Calculated properties

compound & symmetry & case & method & result & measured \\
\hline
Zr3CrIn2C2 & P3m1 & - & r2SCAN+rVV10 & density of states N(E) averaged over approximately EF ± 0.2 eV 0.261 states/eV per atom; spin polarization near the Fermi level 3.51 %; maximum site-projected spin moment 2.273 μB & - \\
ordered Hg0.75Zn0.25S & #38 & Ima2 site ordering & DFT-HSE06 & ΔE vs. P-43m order 10.12 meV atom⁻¹ & - \\
Np2Rh2Zn & #127 & - & DFT-HSE06 & calculated bandgap energy 0.00 eV & - \\
Sr2PdCd & #123 & - & vdW-DF2 & minimum optical phonon frequency ω_min at the Γ point (imaginary modes negative) 56.87 cm^-1 & - \\
Sn3CuNi2 & R-3c & - & WC & atomic volume 17.2 Å^3/atom & - \\
Nb2C & #164 & - & AM05 & calculated bandgap energy 0.00 eV & NbC0.5 (alloy, orthorhombic): band gap 0 eV (a metal, no gap) \\
C12H14N4O2 & #14 & - & r2SCAN+D3(BJ) & atomic volume 8.6 Å^3/atom & volume 9.33 Å³/atom (288 K, diffraction) \\
CuPt-ordered Ga2PAs & R3m & at 1 GPa & DFT-r2SCAN & (V − V0)/V0 -1.212 % & - \\